Simulation summary

Formula; Symmetry; System; Functional; Result; experiment
CsYS2; R-3m, no. 166; -; HSE06 hybrid DFT; computed minimum direct band gap 3.698 eV; -
Cu2ZnI4; I-42m, no. 121; +2% [100] uniaxial strain; evGW@r²SCAN; computed minimum direct band gap 3.479 eV; Cu2ZnI4 (I-42m): band gap 3.1 eV (film, optical absorption)
AlInGa2N2As2; Pm, no. 6; biaxially strained by +4.5% in the (001) plane, cell otherwise fixed; HSE06 hybrid DFT; "computed minimum direct band gap 0.328 eV; E_strain 52.44 meV/atom; average in-plane stress (tensile positive) 9.821 GPa"; -
Zr3SSe5; P3m1, no. 156; pressurized to 4 GPa; r²SCAN+D3(BJ); computed minimum direct band gap 0.944 eV; -